Calculated properties

polar o-phase (Pca21) HfO2 (111) film with 5 layers of metal ions and vacuum on both sides, polar axis [001], H2O-covered surfaces (2 H2O/45 Å² each)
functional: r2SCAN+rVV10
remark: not checked against measurements
polar displacement in the middle of the film as a fraction of the bulk value, along the bulk displacement direction: 72 %
magnitude of the in-plane relative cation–anion displacement in the middle of the slab: 0.208 Å
polar displacement Δz (cation minus anion) in the central layers of the slab, toward the positive surface: 0.063 Å

rutile-structured TiO2, (110) film strained 25% of the way to the lattice of RuO2, space group Cmmm, the ideal rutile cell's axes a ≤ b
functional: PBEsol on r2SCAN+rVV10 geometries
remark: not checked against measurements; its symmetry isn't settled
mean Born dynamical charge of titanium in the a direction: 6.39 e
average Born effective charge of Ti along the b axis: 6.39 e
mean titanium Born dynamical charge along c: 7.63 e
mean Born dynamical charge of oxygen in the a direction: -3.19 e
average Born effective charge of O along the b axis: -3.19 e
mean oxygen Born dynamical charge along c: -3.81 e

low-density amorphous InGaZnO4 (5.53 g/cm³), 24 In atoms, quenched, defect-free, sample ID 5
functional: DFT-r2SCAN
remark: not checked against measurements; a learned potential made the glass
mean In 1s core-level binding-energy shift in the initial-state approximation for the 12 sites bonded to 5 O, with respect to the mean of all In sites: 0.14 eV
mean In 1s core-level binding-energy shift in the initial-state approximation for the 11 sites bonded to 6 O, with respect to the mean of all In sites: -0.19 eV

As2Se3 glass, reaction As-As + H2O → As-OH + H-As of one molecule with one As-As bond, at one 2.48 Å bond picked as typical, with the attacked As bonded to 2 Se and 1 As, and the leaving As to 2 Se and 1 As at angles of 87° and 88° to the bond
functional: rev-vdW-DF2 on r2SCAN+rVV10 geometries
remark: barely checked against measurements; a learned potential made the glass; other bonds change too; probably about 0.2 eV too low, to judge by coupled cluster on molecules
saddle-point energy (isolated molecule + pristine glass taken as zero): 1.70 eV
barrier height from the molecule's lowest-energy configuration adjacent to the bond: 2.13 eV

wurtzite AlN (space group P63mc), C on N's site, charge +2, spin 1/2, about Cs symmetry, nucleus: N with 1 C at 1.59 Å and 3 Al at 1.81 to 2.01 Å, 1.59 Å from the atom with the most spin
functional: DFT-HSE06
remark: this charge is never the stable one; the ground state is unsure
¹⁴N HFC principal value A_ii (lowest in magnitude): -3.19 MHz
principal component of A(¹⁴N) with the second-largest magnitude: -3.97 MHz
A(¹⁴N) principal value (largest in magnitude): 12.9 MHz
core contribution to A_iso(¹⁴N): -4.68 MHz

Si52N56H16 supercell representing Si-rich amorphous SiN:H with 13 at% H, reaction Si-N + NH3 → Si-NH2 + H-N of one molecule with one Si-N bond, at one reaction site screened for a low transition-state energy, with a 1.78 Å bond, first shell of attacked Si: 3 N and 1 Si, of leaving N: 3 Si at 103° and 113° from that bond
functional: rev-vdW-DF2 on r2SCAN+rVV10 geometries
remark: barely checked against measurements; the glass is a bond-switching model; probably about 0.2 eV too low, to judge by coupled cluster on molecules
saddle-point energy (isolated molecule + pristine glass taken as zero): 0.14 eV
barrier height from the molecule's lowest-energy configuration adjacent to the bond: 1.01 eV

In-alloyed AlN in the layered hexagonal phase (layers held flat, 25% In on cation sites, ordered in full columns along c), relaxed lattice, Al36In12N48 simulation cell
functional: r2SCAN+rVV10
V/N_cation: 22.00 Å³
lattice constant ratio (c/a): 1.307

Ga2O3 in the amorphous phase, O atom (of a hydroxyl; neighbours Ga at 1.87 Å (which has 4 O), Ga at 1.95 Å (5 O); H at 1.002 Å; 1.0 Å from the defect) at interstitial H (charge +1; as a hydroxyl; nearest metals Ga at 2.4 Å, Ga at 2.4 Å, Ga at 2.7 Å, Ga at 2.7 Å and Ga at 2.7 Å), broadening width 1 eV, energies corrected to reproduce the experimental peak in ZnO
functional: r2SCAN with half a core hole
remark: such values missed their lab check; a learned potential made the glass
rising-edge energy at 0.25 Mb in the O K-edge absorption spectrum: 534.14 eV
O K-edge absorption centroid position in the 528–548 eV window: 540.60 eV
position of the 1st of 2 absorption peaks at the O K edge: 537.8 eV
hν at the 2nd of 2 O K-edge absorption maxima: 541.2 eV

conversion of adsorbed cyclo[C(CC)CCHCHCH] to adsorbed CCHCHCHCCC on NiAl(110) terminated by both Al and Ni
functional: harmonic transition-state theory on rev-vdW-DF2
remark: this method missed its lab check on barriers
log10 of the forward rate constant in s⁻¹ at 200 °C: -1.9
log10 of the forward rate constant in s⁻¹ at 300 °C: 0.8
log10 of the forward rate constant in s⁻¹ at 400 °C: 2.7
log10 of the reverse rate constant in s⁻¹ at 300 °C: 5.8

α-quartz SiO2 (space group P3221), interstitial Li, charge 0, spin 1/2, about C1 symmetry, nucleus: Si with 4 O at 1.65 to 1.76 Å, with the most spin
functional: r2SCAN on HSE06 geometries
remark: this charge is never the stable one; its structure isn't quite that of the measured centre; the isotropic part lacks core polarization
Fermi-contact hyperfine coupling a for silicon-29: -1013 MHz
silicon-29 dipolar hyperfine coupling constant (A∥ − A_iso)/2: -39.2 MHz

GaN (space group P6_3mc), H_i at the ⟨c⟩ screw threading dislocation core, b = [0001], u = [0001], lowest-energy core of those found, linear defect density 1/(10.4 Å)
functional: HSE06 on r2SCAN geometries
remark: the same calculation in r2SCAN missed its lab check in Si
E_b to the dislocation (q = +1, E_b > 0 attractive): 2.10 eV
E_b to the dislocation (q = -1, E_b > 0 attractive): 3.44 eV

O-vacancy defect near the interface of an amorphous SiO2 film on amorphous InGaZnO4, 1.3 Å into the amorphous InGaZnO4 from interface 1, total charge +1, reaction: H in the O vacancy → the vacancy + H on a nearby anion
functional: HSE06 + transition-state theory with a kT/h prefactor
remark: one path at one site in one model; the products have a lower arrangement; not checked against measurements
log10 k_r (s⁻¹, ZPE-corrected, T = 125 °C): 7.5
log10 k_r (s⁻¹, ZPE-corrected, T = 400 °C): 9.9

a-In–Ga–Zn–O with cation ratio In:Ga:Zn = 5:1:6, In atom (bonded to 5 O; to 6 O without the defect; 3.51 Å from the defect) at an O vacancy holding two H (charge 0; as two H on metals; the missing O was bonded to 1 In, 1 Ga and 1 Zn; nearest metals Zn at 1.9 Å, Ga at 1.9 Å, In at 2.3 Å, Zn at 3.4 Å and Zn at 3.5 Å)
functional: DFT-r2SCAN
remark: not checked against measurements; a learned potential made the glass; with the core hole its sign may differ
ΔE_B(In 1s, initial state) with respect to the pristine-film In average: -0.12 eV
initial-state In 1s core-level binding energy shift relative to the same atom in the defect-free structure: -0.13 eV

hydrogenated amorphous silicon carbon nitride (SiCN:H) with 39 at.% H (model composition Si36N22C28H54), reaction Si-N + HCl → Si-Cl + H-N of one molecule with one Si-N bond, Si bonded to 2 N and 2 C is attacked and N bonded to 1 H and 2 Si leaves, its remaining bonds at 116° and 118° to the one 1.77 Å bond chosen for a low TS
functional: r2SCAN+rVV10
remark: this method missed its lab check on reaction energies; the glass is a bond-switching model; the molecule falls apart with no barrier; the attacked bond doesn't fully break
product-state energy with the free molecule plus empty glass as the zero of energy (negative = more stable): -0.90 eV

bare (0001) face of beta-Si3N4, C atom (bonded to 3 H and Si; one of 3 alike) of intact adsorbed SiMe3(NMe2), surface coverage 0.67 nm⁻²
functional: r2SCAN on r2SCAN+rVV10 geometries
remark: the surface is metastable, as it has a lower form; at best metastable, as a reacted form is lower
Bader atomic charge q(C) in the electronic ground state: -0.73 e
Bader charge on C in the core-hole state, including the charge of the hole: -1.43 e
adsorbate Bader electron gain in the core-hole state (overstates charge transfer): 0.10
full span of initial-state C 1s XPS shifts within the set of like atoms (highest − lowest): 0.24 eV

Si0.5Ge0.5(100)-(2×1), with one H on each dimer atom, etch step (*Ge)2(*SiH)GeF + HF(g) + H2O(g) → (*Ge)(*SiH)GeF2 + *GeH + H2O(g) (HF breaking the Ge-Ge back bond, with H2O as the proton's relay), 1.22 nm² cell
functional: transition-state theory on r2SCAN+rVV10
remark: this method missed its lab check on barriers; one random arrangement of the alloy
log10(k/s⁻¹) from the adsorbed state at 25 °C: -12.5
log10(k/s⁻¹) from the adsorbed state at 250 °C: -2.1
log10(k/s⁻¹) from the adsorbed state at 600 °C: 3.4

electron-induced heterolytic cleavage GeCl3(OH) → GeCl2(OH)⁺ + Cl⁻ in the gas phase
functional: B2GP-PLYP-D3(BJ)//ωB97X-D3(BJ)
remark: not checked against measurements
thermodynamic energy threshold E_thr at 0 K: 8.55 eV

gas-phase dissociative electron attachment e⁻ + Al(nPr)Cl → AlCl⁻ + nPr
functional: ωB97M-V//ωB97X-D3(BJ)
remark: not checked against measurements
thermodynamic energy threshold E_thr at 0 K: 1.13 eV

O_i defect in amorphous In-Ga-Zn oxide, cation ratio In:Ga:Zn = 1:3:2, at a site where it rests at charge 0 as a peroxide ion, with O bonded to Ga at 1.87 Å, Zn at 2.13 Å, In at 2.46 Å, and O bonded to In at 2.18 Å, In at 2.26 Å
functional: HSE06 (relaxed in HSE06)
remark: a learned potential made the glass; not checked against measurements, and a related check on crystals missed; the RPA puts such levels lower in energy; one site in one model
charge-state transition level (0/-2) under the CBM: 1.21 eV

amorphous gallium-zinc oxide (1:5 Ga:Zn), Zn atom (neighbours O at 1.93, 2.05, 2.12 and 2.13 Å; H at 1.70 Å; nearest metal Zn at 3.04 Å; 1.7 Å from the defect) at interstitial H (charge 0; as H on metal; nearest metals Zn at 1.7 Å, Zn at 1.7 Å, Ga at 2.9 Å, Zn at 3.0 Å and Zn at 3.1 Å)
functional: HSE06 on r2SCAN geometries
remark: a learned potential made the glass; the structure isn't a minimum in HSE06; the isotropic part lacks core polarization; this form is never the stable one in HSE06
isotropic part of the ⁶⁷Zn hyperfine interaction: -52.4 MHz
principal ⁶⁷Zn hyperfine coupling constant of smallest magnitude: -33.1 MHz
⁶⁷Zn HFC tensor principal value of intermediate magnitude: -53.6 MHz
largest-magnitude principal value of the ⁶⁷Zn hyperfine tensor: -70.4 MHz

gas-phase dissociation Hf(MeCp)2Me⁻ → Hf(MeCp)Me + MeCp⁻
functional: ωB97M-V//ωB97X-D3(BJ)
remark: not checked against measurements; spin-contaminated
ΔE_diss(0 K): 3.21 eV

pyrite-type PtP2
functional: rev-vdW-DF2
volume per atom: 16 Å³/atom
observed: volume = 15.40 Å³/atom (diffraction)

GaAs (F-43m) with Zn on 1.56% of the Ga sites (3.4×10²⁰ cm⁻³), periodic array of neutral dopants, at the undoped r2SCAN lattice, no spin-orbit coupling
functional: LAK on r2SCAN geometries
remark: not checked against measurements
energy of the VBM above the Fermi level for the undoped host at the same hole concentration, assuming rigid bands: 0.141 eV
DOS(E_F) of the pristine host under equivalent rigid-band hole doping: 3.7e+21 per eV per cm³

a-In–Ga–Zn–O with cation ratio In:Ga:Zn = 3:1:1, O atom (bonded to 3 In; 2.71 Å from the defect) at interstitial H (charge -1; as a hydroxyl; nearest metals In at 2.5 Å, Zn at 2.7 Å, In at 2.7 Å, In at 2.8 Å and In at 3.1 Å)
functional: DFT-r2SCAN
remark: such values missed their lab check; a learned potential made the glass; it may ionize in a larger cell; metals trap two of the electrons, and in HSE06 such forms are almost never as stable as charge +1; includes a lasting rearrangement of the glass
¹⁷O NMR quadrupolar coupling parameter C_Q: 5.13 MHz
asymmetry parameter of the nuclear quadrupole interaction: 0.21